Simulation summary

At the a Pourbaix diagram (r2SCAN, with tabulated energies of ions and oxides) level, Li2Pd2Be (I4/mmm) (pH: 7) shows an energy above the Pourbaix hull at pH = 7 and E = 0 V of 1.47 eV/atom, a dissolved plus gaseous atom fraction on an O- and H-free basis (pH = 7, E = 0 V) of 40 % and a volume of O-bearing solid corrosion products normalized to the volume of material consumed (pH 7, 0 V) of 0.2. According to a Pourbaix diagram (r2SCAN, with tabulated energies of ions and oxides), TiCs3S3 (Cmce) (pH: 7) has an energy above the Pourbaix hull at pH = 7 and E = 0 V of 0.66 eV/atom, a dissolved plus gaseous atom fraction on an O- and H-free basis (pH = 7, E = 0 V) of 86 % and a volume of O-bearing solid corrosion products normalized to the volume of material consumed (pH 7, 0 V) of 0.1. According to a Pourbaix diagram (r2SCAN, with tabulated energies of ions and oxides), Rh2SrB2 (Fddd) (pH: 7) has an energy above the Pourbaix hull at pH = 7 and E = 0 V of 1.63 eV/atom, a dissolved plus gaseous atom fraction on an O- and H-free basis (pH = 7, E = 0 V) of 60 % and a volume of O-bearing solid corrosion products normalized to the volume of material consumed (pH 7, 0 V) of 0.0. At the a Pourbaix diagram (r2SCAN, with tabulated energies of ions and oxides) level, BaB4N5H (Pnma) (pH: 7) shows an energy above the Pourbaix hull at pH = 7 and E = 0 V of 0.93 eV/atom, a dissolved plus gaseous atom fraction on an O- and H-free basis (pH = 7, E = 0 V) of 100 % and a volume of O-bearing solid corrosion products normalized to the volume of material consumed (pH 7, 0 V) of 0.0. At the a Pourbaix diagram (r2SCAN+D4, with tabulated energies of ions and oxides) level, Lu2YC (P3m1) (pH: 7) shows an energy above the Pourbaix hull at pH = 7 and E = 0 V of 4.35 eV/atom, a dissolved plus gaseous atom fraction on an O- and H-free basis (pH = 7, E = 0 V) of 100 % and a volume of O-bearing solid corrosion products normalized to the volume of material consumed (pH 7, 0 V) of 0.0. At the a Pourbaix diagram (r2SCAN, with tabulated energies of ions and oxides) level, Zr10Hf2YC8O8 (R-3m) (pH: 7) shows an energy above the Pourbaix hull at pH = 7 and E = 0 V of 1.45 eV/atom, a dissolved plus gaseous atom fraction on an O- and H-free basis (pH = 7, E = 0 V) of 43 % and a volume of O-bearing solid corrosion products normalized to the volume of material consumed (pH 7, 0 V) of 1.1. According to a Pourbaix diagram (r2SCAN, with tabulated energies of ions and oxides), Sn6Ag9Pt2Li7 (P3m1) (pH: 7) has an energy above the Pourbaix hull at pH = 7 and E = 0 V of 0.73 eV/atom, a dissolved plus gaseous atom fraction on an O- and H-free basis (pH = 7, E = 0 V) of 29 % and a volume of O-bearing solid corrosion products normalized to the volume of material consumed (pH 7, 0 V) of 0.3. According to a Pourbaix diagram (r2SCAN, with tabulated energies of ions and oxides), Sn3Hf2Sc3 (P63/mcm) (pH: 7) has an energy above the Pourbaix hull at pH = 7 and E = 0 V of 3.30 eV/atom, a dissolved plus gaseous atom fraction on an O- and H-free basis (pH = 7, E = 0 V) of 0.00 % and a volume of O-bearing solid corrosion products normalized to the volume of material consumed (pH 7, 0 V) of 1.5.